## Ti3Au in P4/mmm, +2% equibiaxial strain in (001)
r²SCAN results
remark: without LO-TO splitting
top zone-centre optical mode: 290 1/cm

## V4WCr in P4/mmm
GGA-PBEsol results
volume per atom: 13 Å^3/atom

## WVN in C2/m
r²SCAN results
average of the 3 shortest interatomic distances from the V site: 2.050 Å

## Ni2CuSn in I4/mmm, (001)-plane biaxial strain: +2%, cell clamped out of plane
PET-MAD-S 1.6 (machine-learned potential) results
E_strained − E_unstrained: 9.013 meV/atom
mean in-plane stress σ∥ (positive = tensile): 5.323 GPa

## YAu2Si2 in I4/mmm
optB88-vdW results
electronic DOS in a window of about ±0.2 eV centered on the Fermi energy: 0.240 states/eV per atom

## Ga5AlP2As4 in R3
r²SCAN results
E_form: -0.5 eV/atom

## GeSi2 in Imma, (001)-plane biaxial strain: -3%, cell clamped out of plane
GGA-PBEsol results
mean NN distance: 2.320 Å
minimum first-shell distance around Si: 2.305 Å
maximum first-shell bond length around silicon: 2.350 Å

## NbTaV in Imma
WC results
remark: doubtful: it includes the strain energy of another functional's geometry
E_form: 0.1 eV/atom

## Al3B2As4Sb in R3m
PET-MAD-S 1.6 (machine-learned potential) results
volume per atom: 20 Å^3/atom

## Sr5EuMg2Ag4 in I4/mmm
HSE results
electronic DOS in a window of about ±0.4 eV centered on the Fermi energy: 0.695 states/eV per atom
spin polarization near the Fermi level: 2.08 %
maximum local spin moment: 7.079 Bohr magnetons

## MgHgSn2P4 in I-4
WC results
calculated bandgap energy: 0.5 eV

## TaGe2 in Fddd
optB88-vdW results
E_form: 0.0 eV/atom

## CdHg2ZnTe4 in Pm
HISS results
volume per atom: 33 Å^3/atom

## K2ZrRuO6 in Amm2
GGA-PBEsol results
lowest zone-centre optic mode frequency (negative when imaginary): 69.33 1/cm

## Cu4Ni2Sn3Sb3 in R32, +2% biaxial strain in the (11-20) plane
r2SCAN+SOC results
electronic DOS in a window of about ±0.4 eV centered on the Fermi energy: 0.395 states/eV per atom

## Sc2IrCu in Fm-3m
HSE results
remark: doubtful: it includes the strain energy of another functional's geometry
E_form: -0.8 eV/atom

## tetragonal silicon disulfide in I-42d
DD-RSH-CAM results
calculated bandgap energy: 4.8 eV

## BeZn3Te4 in P-43m
GGA-PBEsol results
volume per atom: 26 Å^3/atom

## AuRhO2 in R-3m, lattice parameters set to AuCoO2 values
M05 results
calculated lowest direct band-gap energy E_dir: 3.903 eV

## β-selenium dioxide in Pmc2_1, +1.6% equibiaxial strain in (001)
optB88-vdW results
volume per atom: 15 Å^3/atom
measured: unstrained SeO2 (P42/mbc): volume = 14.58 Å³/atom (139 K, diffraction)

## B3 beryllium sulfide, (111)-plane biaxial strain: +2%, cell clamped out of plane
WC results
E_strained − E_unstrained: 7.940 meV/atom
mean in-plane stress σ∥ (positive = tensile): 4.556 GPa

## Ta2WO8 in Cm, +1.5% equibiaxial strain in (001)
GGA-PBEsol results
volume per atom: 14 Å^3/atom

## Ba2SbAsO6 in Fm-3m
LDA results
E_form: -2.4 eV/atom

## NaNO3 (sodium nitrate) in R-3c, lattice parameters set to AgNO3 values
r²SCAN results
calculated bandgap energy: 3.6 eV

## delafossite silver aluminate in R-3m
TASK results
calculated bandgap energy: 2.3 eV
measured: band gap = 3.2 eV (3-layer polytype, powder, diffuse reflectance)

## PbRuTeO6 in P312, under 10 GPa
LDA results
maximum local spin moment: 0.991 Bohr magnetons

## BaMgZn2 in Amm2
GGA-PBEsol results
volume per atom: 26 Å^3/atom

## Cu3S2 in R32
LDA results
E_form: -0.2 eV/atom

## LaLu3N2Se2F2 in Cm
r²SCAN results
minimum first-shell distance around N: 2.166 Å
maximum first-shell bond length around nitrogen: 2.352 Å

## TlInMo2O8 in P-3m1
rev-vdW-DF2+U results
remark: doubtful
conduction-band effective mass: 3.66 m_e

## NaKSe in R-3m
SCAN0 results
calculated lowest direct band-gap energy E_dir: 3.271 eV

## Ti3NbAl2N2 in P3m1
GGA-PBEsol results
calculated bandgap energy: 0.0 eV